DFT results

| formula | symmetry | functional | result | observed |
|---|---|---|---|---|
| C15 LaRh2 | Fd-3m | LAK | energy of formation -0.69 eV/atom | - |
| RbAuI3 | C2/m, #12 | r2SCAN meta-GGA | volume 42.1 Å³/atom | volume 40.85 Å³/atom (295 K, diffraction) |
| K2Hg3Sn2S8 | Aea2, #41 | HSE06 hybrid DFT | volume 29.1 Å³/atom | volume 27.20 Å³/atom (293 K, diffraction) |
| NaCl-type rubidium bromide | - | BLYP | elastic constant C33 22.9 GPa; elastic constant C44 4.4 GPa; elastic constant C66 4.4 GPa | C44 3.8 GPa (NaCl type, single crystal, 298 K) |
| PtAs2 | Pa-3 | vdW-DF-cx | longitudinal speed of sound 5.06 km/s; transverse speed of sound 2.92 km/s; Debye temperature 366 K | Debye temperature 325 K (approximate) |
| Pd2ZrSn | Fm-3m, #225 | rev-vdW-DF2 | volume 17.9 Å³/atom | - |
| K2PdSe10 | Pbam, #55 | PBE0 | computed least direct gap 2.54 eV | - |
| tetragonal titanium beryllide | - | HSEsol | bulk modulus 133 GPa | bulk modulus 123 GPa |
| TbPO4 | I41/amd | revPBE+D3, under hydrostatic pressure | bulk modulus 141 GPa | - |
| chalcopyrite LiInTe2 | I-42d | HSE06 hybrid DFT | energy of formation -0.77 eV/atom | - |
| diamond cubic silicon | Fd-3m, #227 | BLYP | elastic constant C33 145 GPa; elastic constant C44 74.8 GPa; elastic constant C66 74.8 GPa | C33 165.7 GPa (single crystal, literature standard; sample axes, axes 1 and 2 not cube axes), C44 80 GPa (cubic) |
| rock-salt rubidium iodide | - | AM05 | elastic constant C33 20.4 GPa; elastic constant C44 3.1 GPa; elastic constant C66 3.1 GPa | C44 2.78 GPa (cubic, single crystal, 300 K) |
| A15 Ti3Au | - | LAK | lattice constant a 5.143 Å | a = 5.096 Å (A15, X-ray diffraction) |
| Ba2BiInS5 | Cmc2_1, #36 | HSEsol | energy of formation -1.42 eV/atom | - |
| rhombohedral potassium iodate | R3m, #160 | r2SCAN meta-GGA | volume 17.9 Å³/atom | KIO3 (P1): volume 17.76 Å³/atom (diffraction) |
| Fe3Si | Fm-3m | revPBE+D3 | longitudinal speed of sound 7.03 km/s; transverse speed of sound 3.88 km/s; Debye temperature 577 K | Debye temperature 477 K |
| lithium hydroxide | P4/nmm, #129 | HSEsol | volume 8.8 Å³/atom | volume 9.08 Å³/atom (diffraction) |
| C15 ZrMo2 | Fd-3m | RPBE | isotropic shear modulus 57.2 GPa; isotropic Young's modulus 155 GPa; isotropic Poisson's ratio 0.357; elastic constant C11 246 GPa; elastic constant C12 148 GPa; elastic constant C13 148 GPa | shear modulus 66.1 GPa (longitudinal and transverse sound velocities) |
| CuSiO3·H2O | R-3 | revPBE | elastic constant C33 145 GPa; elastic constant C44 37.0 GPa; elastic constant C66 36.1 GPa | - |
| cubic cadmium(II) fluoride | - | BEEF-vdW | isotropic shear modulus 25.6 GPa; isotropic Young's modulus 69.9 GPa; isotropic Poisson's ratio 0.363; elastic constant C11 155 GPa; elastic constant C12 50.5 GPa; elastic constant C13 50.5 GPa | shear modulus 33.01 GPa (fluorite, 295 K, Hill average of single-crystal constants, ultrasonic pulse), Poisson's ratio 0.36 (fluorite, 295 K, Hill average of single-crystal constants, ultrasonic pulse), C11 182.7 GPa, C12 66.74 GPa |
| chalcopyrite silver aluminium sulfide | I-42d, #122 | PBE+D3 | volume 20.8 Å³/atom | volume 20.80 Å³/atom (diffraction) |
| cesium hexaiodostannate | Fm-3m, #225 | r2SCAN meta-GGA | energy of formation -1.07 eV/atom | - |
| Y3Ga5O12 garnet | - | BLYP | elastic constant C33 238 GPa; elastic constant C44 83.9 GPa; elastic constant C66 83.9 GPa | C44 95.52 GPa (garnet, single crystal) |
| long-period superstructure epsilon-Cu3Sn | - | HSEsol | lattice constant a 5.325 Å; lattice constant b 48.159 Å; lattice constant c 4.312 Å | a = 5.52, b = 47.79, c = 4.333 Å (293 K, diffraction, on the paper's own axes) |